Calculated properties

CsZnI3 (Cmc21), at 1.5 GPa / DFT-r2SCAN / atomic volume: 39.6 A^3/atom
P2Se3 (P-3m1) / HSE06+D3(BJ) / atomic volume: 19.6 A^3/atom
wurtzite SiGe (P63mc) / DFT-HSE06 (remark: doubtful: it includes the strain energy of another functional's geometry) / energy relative to zinc blende: 13.49 meV atom⁻¹
LiNbSeO6 (No. 146) / TASK / electron band mass: 0.66 m_0
YLuO3 (No. 155) / r2SCAN+D3(BJ)-ATM / calculated electronic band gap: 4.85 eV
AgAlTe2 (silver aluminium telluride) (No. 31), under biaxial strain of -1.6% in the (100) plane / DFT-r2SCAN / atomic volume: 30.6 A^3/atom [experimental value: unstrained AgAlTe2 (I-42d): volume = 29.31 Å³/atom (diffraction)]
Ga2AlIn2Sb5 (No. 160) / MACE-MPA-0 (machine-learned potential) / elastic stiffness constant C44: 18.35 GPa / ν (Hill average): 0.296 / empirical-model Hv: 3.253 GPa / polycrystalline longitudinal sound velocity: 3.789 km s⁻¹ / polycrystalline transverse sound velocity: 2.041 km s⁻¹ / Debye temperature from elastic constants: 213.1 K
Ga2TeS (No. 164), applied [1-100]–[0001] shear of +2.25% / rVV10 (remark: without LO-TO splitting) / top zone-centre optical mode: 286 cm⁻¹
Ag2HgSiS4 (No. 121) / DFT-r2SCAN (remark: without LO-TO splitting) / top zone-centre optical mode: 504 cm⁻¹
Sn3MgSe2Te2 (R3m) / PET-OMat-S (machine-learned potential) / frequency of the lowest Γ-point optical mode (negative values denote imaginary frequencies): 36.35 cm⁻¹
B2 NiMn (No. 221), +1.5% [001] uniaxial strain / LAK / atomic volume: 13.3 A^3/atom [experimental value: unstrained NiMn (Pm-3m): volume = 13.23 Å³/atom (diffraction)]
AgTaCl6 (No. 148), under biaxial strain of +0.75% in the (0001) plane / RS-DDH+SOC / calculated min. direct gap: 4.112 eV
ZnSb2 (I4122), on the lattice of CdSb2 / DFT-PBEsol / calculated electronic band gap: 0.00 eV
Pt3Rh (No. 221) / HSE12s+SOC / frequency of the lowest Γ-point optical mode (negative values denote imaginary frequencies): 131.1 cm⁻¹
CuZrSe2 (No. 164), at the lattice parameters of LiZrSe2 / DFT-r2SCAN / ρ_0λ within the basal plane: 12.52 10⁻¹⁶ Ω m² / (ρλ)_c: 91.68 10⁻¹⁶ Ω m²
Cu2NiPt (No. 123), at the lattice parameters of Cu2NiCo / r2SCAN-L / mean carrier speed at the Fermi energy: 2.855 10⁵ m/s / largest atomic spin magnetic moment: 0.000 μ_B
GeSiS2Se2 (No. 5) / DFT-HSE06 / atomic volume: 25.7 A^3/atom
ZrRhNiGa (F-43m) / MACE-MPA-0 (machine-learned potential) / elastic stiffness constant C11: 163.2 GPa / elastic stiffness constant C12: 164.4 GPa / elastic stiffness constant C44: 33.66 GPa
AlB5N6 (No. 156), under biaxial strain of +1.5% in the (0001) plane / DFT-PBEsol / E_strain: 7.505 meV atom⁻¹ / ⟨σ_∥⟩ (tension positive): 11.95 GPa
AgAuO2 (No. 47), at the lattice parameters of AgCuO2 / DFT-PBEsol / average nearest-neighbor distance ⟨d_NN⟩: 2.001 Å / mean Au-site bond distance (CN = 4): 1.964 Å
TiCoAgCu (P4mm), at 8 GPa / DFT-r2SCAN / ρ_0λ within the basal plane: 10.13 10⁻¹⁶ Ω m² / (ρλ)_c: 12.55 10⁻¹⁶ Ω m²
C2F6O3 (No. 2), under an applied pressure of 1.5 GPa / HSE06+D3(BJ) / calculated electronic band gap: 7.80 eV
Hg2STe (No. 115), under biaxial strain of +3% in the (001) plane / DFT-r2SCAN / out-of-plane strain ε_⊥ for the (001) orientation: -4.580 %
Li2Ga2SeSTe2 (No. 1) / DD-RSH-CAM / calculated electronic band gap: 3.27 eV
Al2PSb (Pmc21), +2.4% uniaxial strain along [001], other dimensions held / DFT-r2SCAN / frequency of the lowest Γ-point optical mode (negative values denote imaginary frequencies): 60.79 cm⁻¹
CoPdNi4 (No. 10) / DFT-HSE06 (remark: doubtful: the cell isn't fully relaxed) / atomic volume: 12.4 A^3/atom
monoclinic InSe (C2/m), +1.12% shear strain between [010] and [100] / r2SCAN50 / calculated electronic band gap: 3.76 eV [experimental value: unstrained InSe (phase not stated): band gap = 1.23 eV (single crystal, 298 K, indirect)]
L12 Pt3Sn (Pm-3m), +1% biaxial strain in the (111) plane, other dimensions held / DFT-HSE06 / density of states within about 0.2 eV of the Fermi energy: 0.234 states/eV per atom / mean carrier speed at the Fermi energy: 3.501 10⁵ m/s / E_strain: 4.852 meV atom⁻¹ / ⟨σ_∥⟩ (tension positive): 4.670 GPa
AlGa3P4 (No. 156) / DFT-HSE06 / atomic volume: 20.4 A^3/atom
Cs2NaIrO6 (No. 225) / rSCAN / calculated electronic band gap: 0.71 eV
RbIn2TlSe4 (No. 187), under biaxial strain of +2% in the (10-10) plane / DFT-PBEsol / atomic volume: 27.8 A^3/atom
Hf4C (Pm-3m) / DFT (LDA) (remark: without LO-TO splitting) / top zone-centre optical mode: 546 cm⁻¹